Simulation summary

Formula, Space group, System, Functional, Remark, Result, measured
Zn2OSe, #122, -, GGA-PBEsol, without LO-TO splitting, ω_max(Γ) 452 1/cm, -
Ag3PS4, #31, "Sb atom occupying a P lattice site, substitution level 1/4", optB88-vdW, -, calculated maximum gap around the Fermi energy 0.700 eV; calculated highest occupied to lowest unoccupied eigenvalue gap 0.700 eV, "undoped Ag3PS4 (Pmn21): band gap 2.43 eV (powder, diffuse reflectance)"
Re2SeTe3, #2, "two-dimensional structure, layer count 1", HSE06+D3, -, electron affinity (EA) 3.63 eV, -
Ir5Pt, #123, "(110) slab, film 7.7 angstroms in thickness", r²SCAN+SOC, doubtful, average DOS within approximately ±0.2 eV of the Fermi level 1.331 states/eV per atom, -